PBE+D3(BJ) predicts that As2O3 (P-3m1) has a volume of 12 Å³/atom. As measured, As2O3 (P21/c) has a volume of 16.56 Å³/atom (diffraction).
SevenNet-0 (machine-learned potential) gives rubidium-intercalated graphite (RbC8) (at 8 GPa) a volume of 12 Å³/atom.
GFN1-xTB (tight binding) gives GaB3N3P (Pmm2) a volume of 12 Å³/atom.
LDA predicts that HfCl4 (P2/c) has a volume of 25 Å³/atom. Experiment gives HfCl4 (P2/c) a volume of 27.35 Å³/atom (diffraction).
PET-OMat-S (machine-learned potential) predicts that SnSi3O8 (Cmmm) (-1% biaxial strain parallel to (001)) has a volume of 9 Å³/atom.
PBEsol predicts that SiGeO4 (I41md) has a volume of 9 Å³/atom.
PBEsol predicts that rock-salt AgCl (Fm-3m) (at 1 GPa) has a volume of 20 Å³/atom. When AgCl (Fm-3m) at ambient pressure is measured, the volume is 21.33 Å³/atom (diffraction).
SevenNet-l3i5 (machine-learned potential) predicts that SrZrZn4Si4 (P4mm) (remark: doubtful: it relaxed to a cell whose proportions differ from the given one's by over 8%) has a volume of 18 Å³/atom.
RPBE predicts that RuPdGe2 (Pmn21) (-1.5% biaxial strain in the (100) plane) has a volume of 16 Å³/atom.
SCAN predicts that Ni2Ga3 (P-3m1) has a volume of 13 Å³/atom. Experimentally, it has a volume of 13.89 Å³/atom (diffraction).
LDA predicts that SnSi2Ge3 (I-4m2) (-0.75% biaxial strain in the (001) plane) has a volume of 23 Å³/atom.
PET-MAD-S 1.6 (machine-learned potential) gives TaNbN2 (P3m1) (+2% uniaxial strain along [11-20]) a volume of 11 Å³/atom.
PBEsol gives Hg2ZnSe3 (P3m1) a volume of 27 Å³/atom.
optB88-vdW gives cubic ReO3 (at 5 GPa) a volume of 13 Å³/atom. As measured, ReO3 (Pm-3m) at ambient pressure has a volume of 13.02 Å³/atom (diffraction).
PBE gives LiMnPO4 (Pnma) (+2.4% biaxial strain in the (001) plane) a volume of 11 Å³/atom. In the lab, unstrained LiMnPO4 (Pnma) shows a volume of 10.81 Å³/atom (diffraction).
SevenNet-l3i5 (machine-learned potential) predicts that In2NAs (R3m) (+1% biaxial strain parallel to (11-20)) has a volume of 22 Å³/atom.